rhombohedral B5P2AsSb2 [R3m, rhombohedral] by MACE-MPA-0 (machine-learned potential) (remark: without LO-TO splitting) → highest Γ-point phonon frequency 559 cm⁻¹
tetragonal ordered Zr0.75Ti0.25Rh(110) slab [P4/mmm, tetragonal], 6.6 Å slab by HSE → WF 3.9 eV
rhombohedral strontium stannate [R-3c, rhombohedral], Si_Sn, 1 of 8 replaced by GGA-PBEsol → calculated largest spacing between adjacent energy levels near the Fermi level 1.814 eV, calculated E_LUMO − E_HOMO 1.814 eV [measured: SrSnO3 (Pnma): optical gap 3.88 eV (298 K, direct allowed transition, undoped, UV-visible absorption)]
monoclinic Ge2Sb2SeTe4(010) slab [Cm, monoclinic], 5.9 Å slab by r2SCAN+rVV10 → calculated energy gap 1.0 eV [measured: Ge2Sb2SeTe4 (alloy, R-3m): band gap 0.59 eV (film, FTIR reflectance and ellipsometry)]
trigonal ordered Hf0.75Zr0.25S1.75Te0.25 [P3m1, trigonal], Bi_Zr, 1 of 4 replaced by r2SCAN+D3(BJ) → DOS near E_F (about ±0.4 eV) 0.127 states/eV per atom
monoclinic CsTaSBr4(100) slab [C2, monoclinic], 16.9 Å slab by r²SCAN (remark: doubtful: it includes the strain energy of another functional's geometry) → surface energy σ 0.0 J/m^2
monoclinic Hf4CN3 [C2/m, monoclinic] by vdW-DF3-opt2 → DOS near E_F (about ±0.4 eV) 0.267 states/eV per atom
rhombohedral ScNi2AsO6 [R3, rhombohedral], V_Ni^{0} (site 1 of 2), 40-atom simulation cell by GGA-PBEsol → mean outward NN displacement Δr around the defect 0.101 Å, largest displacement of a host atom 0.228 Å
rhombohedral barium gold silicide (Ba2AuSi) [R3m, rhombohedral], (11-20) facet, 6.7 Å slab by r²SCAN → surface energy σ 0.5 J/m^2
tetragonal calcium ruthenium phosphide (CaRu2P2) [I4/mmm, tetragonal], Sr_Ca, 1 of 5 replaced by r²SCAN → a-axis lattice constant 4.047 Å, lattice parameter c 10.14 Å, average distance from the dopant site to its 16 nearest neighbors 3.235 Å, lattice volume change on a per-atom basis 2.999 %
orthorhombic manganese bismuth oxide (MnBiO4) [Cmmm, orthorhombic], (010) facet, 6.7 Å slab by PET-OMat-S (machine-learned potential) → surface energy σ 0.7 J/m^2
rhombohedral ordered Mg0.25Hg0.75Se0.25Te0.75(11-20) slab [R3m, rhombohedral], 4.5 Å slab by GGA-PBEsol → surface energy σ 0.2 J/m^2
trigonal chromium(III) iodide [P-31m, trigonal], V_Cr^{0}, 24-atom simulation cell by optB88-vdW → total spin moment per cell 12 Bohr magnetons, largest single-site spin moment (m_max) 2.951 Bohr magnetons
orthorhombic Ta2CN(110) slab [Cmc21, orthorhombic], 8.2 Å slab by r2SCAN+rVV10 → WF 3.0 eV
trigonal calcium indium aluminum fluoride (CaInAlF6) [P312, trigonal], Cu_i^{0}, 27-atom supercell, elemental reference states by MACE-MPA-0 (machine-learned potential) → E_f 2.3 eV
trigonal strontium copper zinc arsenide (Sr3Cu2Zn2As4) [P-3m1, trigonal], Ni_Cu, 1 of 6 replaced by r²SCAN → a-axis lattice constant 4.210 Å, lattice parameter c 15.94 Å, average distance from the dopant site to its 3 nearest neighbors 2.393 Å, lattice volume change on a per-atom basis -0.425 %
cubic magnesium peroxide [Pa-3, cubic] by DD-PBE0 → calculated largest spacing between adjacent energy levels near the Fermi level 8.395 eV, calculated E_LUMO − E_HOMO 8.395 eV [measured: MgO2 (Pa-3): optical gap 4.41 eV (nanostructure, UV-Vis absorption)]
tetragonal intermetallic PtNi6Cu [P4/mmm, tetragonal] by GGA-PBEsol → calculated energy gap 0.0 eV
monoclinic KMgSbBr4Cl2 [C2, monoclinic] by HSE → calculated energy gap 3.9 eV
PtS [P42/m], Bi substituting for Pt (site 1 of 3), 6.25% Bi by r²SCAN → calculated largest spacing between adjacent energy levels near the Fermi level 0.230 eV, calculated E_LUMO − E_HOMO 0.000 eV [measured: undoped PtS (tetragonal, B17, P42/mmc): optical gap 0.8 eV (polycrystal)]
rhombohedral barium lanthanum tantalum oxide (Ba2LaTaO6) [R-3, rhombohedral] by optB86b-vdW → calculated largest spacing between adjacent energy levels near the Fermi level 3.759 eV, calculated E_LUMO − E_HOMO 3.759 eV
V6RhNi [Pm-3] by r²SCAN → DOS near E_F (about ±0.4 eV) 1.036 states/eV per atom, Hill-averaged shear modulus G_H 106.3 GPa, E_VRH 275.3 GPa, stiffness matrix element C11 410.0 GPa, stiffness matrix element C12 130.2 GPa, stiffness matrix element C44 88.41 GPa
monoclinic intermetallic SrMg2Ag9 [C2/m, monoclinic], Zn_Ag (site 1 of 3), 1 of 27 replaced by HSE (remark: doubtful: it includes the strain energy of another functional's geometry) → energy of substitution -0.3 eV
CaY2Te3, (010) film, about 9 Å thick, with Mg for the outermost Ca by r²SCAN → DOS near E_F (about ±0.2 eV) 0.525 states/eV per atom